## CaPbTi2O6 in Imm2
PBEsol results
hole conductivity effective mass (directional harmonic mean): 1.376 m_e

## chalcopyrite ZnSiAs2, -2% (001) biaxial strain
r²SCAN results
calculated bandgap energy: 1.37 eV
lab value: unstrained ZnSiAs2 (I-42d): band gap = 1.7 eV

## rutile WO2 in P4_2/mnm, No. 136
PBEsol results
remark: without LO-TO splitting
highest-frequency Γ mode without LO–TO splitting: 750 cm⁻¹

## In6PAs5 in P3m1, No. 156, (0001) biaxial strain, ε∥ = +2.4%, ε⊥ = 0
r²SCAN+D3(BJ)-ATM results
E_strained − E_unstrained: 13.78 meV atom⁻¹
average in-plane stress (tensile positive): 3.088 GPa

## WZ GaAs, uniaxially strained by -0.75% along [0001]
GW (G₀W₀@PBE) results
calculated bandgap energy: 1.15 eV
lab value: unstrained GaAs (zincblende, F-43m): band gap = 1.42 eV (300 K, spectroscopic ellipsometry)

## CuGaSe2 in P4/mmm, No. 123, uniaxially strained by -3% along [001]
PBE results
calculated bandgap energy: 0.00 eV
lab value: unstrained CuGaSe2 (chalcopyrite, I-42d): band gap = 1.63 eV (298 K, one of two listed values)

## TiSiO4 in Cmmm, No. 65, (001) biaxial strain, ε∥ = +1.5%, ε⊥ = 0
vdW-DF-cx results
E_strained − E_unstrained: 6.710 meV atom⁻¹
average in-plane stress (tensile positive): 7.418 GPa

## K2SrH2Br2 in P4/mmm, at 2 GPa
HSE06@PBE results
calculated smallest direct gap: 3.956 eV

## NiCuSe2S2 in P2/m, +1% uniaxial strain along [001]
PBE results
V/N: 17.8 A^3/atom

## TaNbC in P3m1, No. 156, +1.5% (10-10) biaxial strain
PBEsol results
V/N: 14.0 A^3/atom

## hcp Cu in P63/mmc, +1.6% biaxial strain in the (0001) plane
MEAM (force field) results
remark: without LO-TO splitting
highest-frequency Γ mode without LO–TO splitting: 219 cm⁻¹

## SnTe2, sheet
r²SCAN results
ionization potential: 5.41 eV

## Ga2NP in P3m1, No. 156
r²SCAN+SOC results
density of states N(E) averaged over approximately EF ± 0.2 eV: 0.061 states/eV per atom

## HfCoNi2Si4 in Pm, No. 6, uniaxially strained by -0.8% along [100]
SevenNet-l3i5 (machine-learned potential) results
V/N: 13.7 A^3/atom

## Pr6IrNi6Ga16 in Fm-3m
PBE results
unit cell dimension a: 12.76 angstrom

## HfWMo2N4 in P2/m, No. 10, at 2 gigapascals
PBE results
longest N bond length in the first coordination shell: 2.240 angstrom
change in cell volume: -0.611 %

## Na6CO in P-6m2, No. 187
PBE+D3(BJ) results
density of states N(E) averaged over approximately EF ± 0.2 eV: 0.306 states/eV per atom

## Ni2PCl in P-4m2, No. 115, +2% (001) biaxial strain
MACE-MPA-0 (machine-learned potential) results
lowest zone-center optical phonon frequency (negative if imaginary): 92.84 cm⁻¹

## Sn3SiC4 in Amm2, Imm2 order
vdW-DF-cx results
remark: doubtful: it includes the strain energy of another functional's geometry
formation energy per atom: 0.65 eV atom⁻¹

## Ni3Pd in Cmmm
PBE results
average vF: 2.853 10⁵ m/s
spin polarisation in the vicinity of the Fermi level: -67.48 %
maximum site-projected spin moment: 0.686 μB

## Mo2Fe2N in P4/mmm, No. 123
PBEsol results
magnetic moment: 0.19 μ_B/atom

## CdMn3Se4 in P3m1, No. 156, +2.4% (0001) biaxial strain
MACE-MPA-0 (machine-learned potential) results
V/N: 28.1 A^3/atom

## Sr2MnNiO6 in P4/mmm, No. 123
SevenNet-l3i5 (machine-learned potential) results
bulk modulus K: 116 GPa

## ZrTaNb2N4 in Pmm2, No. 25, -2% (001) biaxial strain
PET-MAD-S 1.6 (machine-learned potential) results
E_strained − E_unstrained: 15.45 meV atom⁻¹
average in-plane stress (tensile positive): -11.69 GPa